First-principles data

Sr₄AgAuO₆ in Cmcm, orthorhombic (under an applied pressure of 20 GPa) was studied in HSE, where its calculated band gap equals 2.61 eV. La₃Pd₄Ag₄ in Immm, orthorhombic was studied in HSE, where its calculated band gap equals 0.00 eV. Within DFT-LDA, Ba2TlPCl2 in P-6m2 (-2.25% uniaxial strain along [1-100]) (remark: without LO-TO splitting) is found to have a top optical phonon of 255 cm⁻¹. Within MACE-MPA-0 (machine-learned potential), Rh₅Pd₄ in I4/mmm, tetragonal is found to have a bulk modulus of 203 GPa. Within r2SCAN+rVV10, TaCo₃ in Pmmn, orthorhombic is found to have a volume of 12.1 Å³ per atom. In the lab, TaCo3 (Pm-3m) shows a volume of 12.36 Å³/atom (diffraction). Within HSE, Y₂ScBN₄ in Pmmm, orthorhombic is found to have a calculated smallest direct gap of 0.671 eV. InAlTe₂ in R-3m, rhombohedral was studied in PET-OMAD-S (machine-learned potential), where its energy of formation equals -0.31 eV per atom. cubic Laves phase UAl₂ (ε_[001] = +1%, uniaxial) was studied in TM, where its volume equals 18.5 Å³ per atom. Within r²SCAN, Cu2WSe5 in C2/m is found to have a mean distance from the Se site to its first shell of neighbours of 2.426 Å. HgMg₂S₂Te in P3m1, trigonal (ε = +1% along [0001], all other strain components zero) was studied in revTPSS, where its energy relative to the unstrained cell equals 0.608 meV/atom and its uniaxial stress, positive in tension equals 0.740 GPa. Within MVS, Ga₃Al₅PAs₇ in R3m, rhombohedral is found to have a mean electron mass of 0.34 electron masses. Within RPA@r2SCAN, HfSiC2 in P-4m2 is found to have an energy of formation of -0.04 eV per atom.